{"compound": "Ba2F2BrCl", "space_group": "P4mm", "system": "neutral point defect H_i, 24-atom cell", "method": "DFT (PBE)", "M_tot per cell [μB]": 1, "max. atomic spin moment ms [μB]": 0.686}
{"compound": "alpha-PbO", "space_group": "P4/nmm", "experiment": "smallest direct gap = 2.84 eV (300 K, optical absorption)", "method": "HSE06@PBE", "calculated minimum direct band gap [eV]": 3.234}
{"compound": "Bi2SbTe3", "space_group": "P3m1", "system": "neutral point defect V_Sb (6-fold site), 36-atom cell, from the pure elements", "method": "SevenNet-0+D3(BJ) (machine-learned potential)", "E_form [eV]": 0.86}
{"compound": "PdAuCu2Sn2", "space_group": "I4mm", "system": "(1 0 0) face, 4.0 Å film", "method": "DFT (PBE)", "density of states within about 0.2 eV of the Fermi energy [states/eV per atom]": 0.446}
{"compound": "TiZr2N3", "space_group": "P-3m1", "method": "DFT-LDA", "density of states within about 0.4 eV of the Fermi energy [states/eV per atom]": 0.354}
{"compound": "WCrO6", "space_group": "P4cc", "method": "DFT (PBEsol)", "crystal density [g/cm3]": 5.566, "average nearest-neighbor distance ⟨dNN⟩ [Å]": 1.730, "a-axis lattice constant [Å]": 4.968, "lattice constant c [Å]": 8.021, "mean interatomic distance between chromium and its 5 nearest neighbouring atoms [Å]": 1.746}
{"compound": "Pb3S2Se", "space_group": "Imm2", "method": "WC", "remark": "doubtful: it includes the strain energy of another functional's geometry", "enthalpy of formation [eV/atom]": -0.62}
{"compound": "chalcopyrite LiInTe2", "space_group": "I-42d", "system": "(1 1 0) face, 11.5 Å film", "method": "DFT (PBE)", "ionization potential (IP) [eV]": 5.61}
{"compound": "Fe2P-type Pt2Ge", "space_group": "P-62m", "system": "(10-10) surface, 17.6 Å film", "method": "PET-OMAD-S (machine-learned potential)", "specific surface energy [J m⁻²]": 1.52}
{"compound": "CoAuSi2", "space_group": "Pmn2_1", "system": "(1 0 0) face, 3.5 Å film", "method": "DFT (PBEsol)", "E_vac − EF [eV]": 4.89}
{"compound": "IrNiGe2", "space_group": "P2_1/m", "system": "(0 1 0) face, 7.2 Å film", "method": "PW91", "specific surface energy [J m⁻²]": 1.64}
{"compound": "ordered WSe0.5Te1.5", "space_group": "Pm", "method": "PBE+D3(BJ)", "density of states within about 0.4 eV of the Fermi energy [states/eV per atom]": 0.290}
{"compound": "ordered AlAs0.5Sb0.5", "space_group": "R3m", "system": "(11-20) face, 12.6 Å film", "method": "HSE06 hybrid DFT", "EA [eV]": 4.10}
{"compound": "ordered Sn0.5Ge0.5S0.5Se1.5", "space_group": "Cm", "method": "PET-OMAD-S+D3(BJ) (machine-learned potential)", "isotropic shear modulus μ (Hill approximation) [GPa]": 20.90, "isotropic Young's modulus in the Voigt–Reuss–Hill (VRH) scheme [GPa]": 54.57, "Poisson's ratio νH in the Hill approximation": 0.306}
{"compound": "TiCoSi", "space_group": "P31m", "method": "r2SCAN meta-GGA", "density of states within about 0.4 eV of the Fermi energy [states/eV per atom]": 0.624}
{"compound": "AgCuAl3", "space_group": "P3m1", "system": "point defect Au_Ag (site 3 of 3), 1 in 9", "method": "DFT (PBEsol)", "a-axis lattice constant [Å]": 4.228, "lattice constant c [Å]": 15.49, "mean dopant-site bond length (CN = 11) [Å]": 2.740, "atomic volume change ΔΩ/Ω0 [%]": -0.086}
{"compound": "SmMn2Si2", "space_group": "I4/mmm", "system": "point defect Ge_Si, 1 in 10", "method": "DFT (PBEsol)", "M_tot per cell [μB]": 44.98, "max. atomic spin moment ms [μB]": 5.374}
{"compound": "wurtzite AgBr", "space_group": "P63mc", "system": "(11-20) surface, 4.4 Å film", "experiment": "AgBr (Fm-3m): ionisation energy = 6 eV (p-type)", "method": "DFT (PBE)", "ionization potential (IP) [eV]": 5.83}
{"compound": "C40 CrSi2", "space_group": "P6222", "system": "(0001) surface, 8.5 Å film", "method": "DFT (PBE)", "remark": "doubtful", "average nearest-neighbor distance ⟨dNN⟩ [Å]": 2.395, "slab thickness between the outermost nuclei [Å]": 6.466, "shortest interatomic distance [Å]": 2.338}
{"compound": "1T-NbSe2", "system": "2D sheet, 1 layer", "experiment": "NbSe2 (P63/mmc): work function = 5.9 eV", "method": "PBE+D3(BJ)", "E_vac − EF [eV]": 4.91}
{"compound": "LiH", "space_group": "Fm-3m", "system": "(001) surface, 10.1 Å film", "method": "DFT (PBE)", "EA [eV]": 1.75}
{"compound": "SnSb2Te4", "space_group": "R-3m", "experiment": "formation enthalpy = -143.6 kJ/mol, or -0.2126 eV/atom (298 K, EMF measurements)", "method": "rev-vdW-DF2", "enthalpy of formation [eV/atom]": -0.18}
{"compound": "Mg2GeSiN4", "space_group": "Pc", "method": "HSE06@PBE", "calculated energy gap [eV]": 4.58}
{"compound": "PbF2", "space_group": "P2_12_12_1", "experiment": "PbF2 (phase not stated): formation enthalpy = -677 kJ/mol (298 K)", "method": "DFT (PBEsol)", "enthalpy of formation [eV/atom]": -2.27}
{"compound": "SnSiO4", "space_group": "P2", "method": "DFT (PBE)", "enthalpy of formation [eV/atom]": -1.98}
{"compound": "NbW3Ti2C6", "space_group": "C2/m", "system": "(0 1 0) face, 13.8 Å film", "method": "DFT (PBEsol)", "calculated energy gap [eV]": 0.00}
{"compound": "TiTa2Nb2N5", "space_group": "C2/m", "system": "(1 0 0) face, 6.9 Å film", "method": "DFT (PBEsol)", "E_vac − EF [eV]": 3.30}
{"compound": "HfC", "space_group": "P6_3/mmc", "system": "point defect Sn_Hf, 1 in 16", "method": "DFT-LDA", "remark": "doubtful: it includes the strain energy of another functional's geometry", "energy of substitution [eV]": 4.22}
{"compound": "ordered Sn0.25Si0.25Ge0.5", "space_group": "R3m", "method": "DFT (PBE)", "cell volume per atom [Å³/atom]": 26.0}
{"compound": "HfZr3CN3", "space_group": "Pmmm", "system": "point defect W_Hf, 1 in 4", "method": "r²SCAN+SOC", "density of states within about 0.4 eV of the Fermi energy [states/eV per atom]": 0.268}
{"compound": "Rb2Au2IBr5", "space_group": "P1", "method": "DFT (PBE)", "effective mass of electrons [m0]": 0.14}
{"compound": "InGa2Bi3", "space_group": "I-4m2", "method": "DFT (PBE)", "remark": "without LO-TO splitting", "highest phonon wavenumber at q = 0 (without LO–TO splitting) [cm^-1]": 175}